Task: estimate the MACE-MPA-0 (machine-learned potential) result for La₂MoN₂O₂ in P-6m2, No. 187 (under an applied pressure of 2.5 GPa).
Answer: volume 16.0 Å³/atom

Task: estimate the LAK result for BaPtAl in P-6m2, No. 187 (remark: doubtful: it includes the strain energy of another functional's geometry).
Answer: formation energy -0.80 eV/atom

Q: What does SevenNet-l3i5 (machine-learned potential) give for Pd2ScHg in Fm-3m (on the lattice of Pd2AuHg) (remark: without LO-TO splitting)?
A: The highest zone-center phonon is 170 cm-1.

Task: estimate the SevenNet-l3i5 (machine-learned potential) result for Al3Ta3N8 in P-6.
Answer: elastic constant C44 36.76 GPa, Poisson's ratio (Hill average) 0.378, longitudinal speed of sound in a polycrystal 5.345 km/s, transverse speed of sound in a polycrystal 2.365 km/s and elastic Debye temperature 328.1 K

Q: What does r²SCAN+D3(BJ) give for AlBP2 in P-6m2?
A: The computed band gap is 0.91 eV.

Q: What does DFT (LDA) give for Ba₃VO₅ in I4/mcm, No. 140 (remark: doubtful)?
A: The lattice constant a is 7.096 Å.

Task: estimate the rigid-ion Morse (force field) result for Fe₂O₃ in R-3c, No. 167 ((0001)-plane biaxial strain: +3%).
Answer: energy relative to the unstrained cell 20.60 meV/atom and mean in-plane stress, positive in tension 11.30 GPa

Task: estimate the DFT (LDA) result for Mg₂PBr in P-6m2, No. 187 ([1-100], [11-20] shear strain component = +4.5%).
Answer: computed smallest direct gap 0.576 eV

Q: What does SevenNet-l3i5 (machine-learned potential) give for Ta₄C₅ in I4/m, No. 87 (remark: without LO-TO splitting)?
A: The highest zone-center phonon is 689 cm-1.

Task: estimate the DFT-PBE result for Ni₃SnPbS₂ in R-3m, No. 166 ((0001)-plane biaxial strain: +1%).
Answer: lattice constant a 5.583 Å, lattice constant c 13.85 Å, density 7.543 g/cm³, mean distance to the nearest neighbour 2.367 Å, shortest distance from Pb to its first shell of neighbours 2.815 Å and longest distance from Pb to its first shell of neighbours 2.815 Å

Task: estimate the RPBE result for rutile GeO₂ in P4₂/mnm, No. 136 ((001)-plane biaxial strain: -3%).
Answer: volume 9.8 Å³/atom
In experiments on unstrained GeO2 (P42/mnm), the volume is 9.26 Å³/atom (diffraction).

Task: estimate the DFT-r2SCAN result for Li₂NbBiO₆ in R3, No. 146.
Answer: computed smallest direct gap 1.983 eV

Task: estimate the DFT-r2SCAN result for MgCdHg3S5 in Imm2.
Answer: computed smallest direct gap 0.736 eV

Q: What does PET-MAD-S 1.6+D3(BJ) (machine-learned potential) give for InGaSb₂ in P3m1, No. 156?
A: The volume is 31.4 Å³/atom.

Q: What does rev-vdW-DF2 give for BiRuO₃ in P4mm, No. 99?
A: The density of states within about 0.4 eV of the Fermi level is 0.538 states/eV per atom.

Q: What does rVV10 give for WMo₃S₈ in P-6m2, No. 187?
A: The computed smallest direct gap is 1.409 eV.